DFT results

When FeSi2 (Cmce) is calculated with revPBE, the unit-cell edge length a is 9.912 Å, the cell length b is 7.802 Å and the lattice parameter c is 7.850 Å. In experiments on it, a = 9.877, b = 7.8, c = 7.832 Å (300 K, neutron powder diffraction, on the paper's own axes).

We ran revPBE+D3 on CrB-type YSi and found that its unit-cell edge length a is 4.217 Å, its cell length b is 10.396 Å and its lattice parameter c is 3.779 Å. Experiment gives it a = 4.251, b = 10.526, c = 3.826 Å (on the paper's own axes).

We ran BEEF-vdW on spinel ZnGa2O4 and found that its unit-cell edge length a is 8.485 Å. In experiments on ZnGa2O4 (Fd-3m), a = 8.32 Å (spinel).

We ran RPBE on stannite Cu2CdSnSe4 and found that its unit-cell edge length a is 5.995 Å and its lattice parameter c is 11.763 Å. Experimentally, Cu2CdSnSe4 (I-42m) has a = 5.834 Å (tetragonal).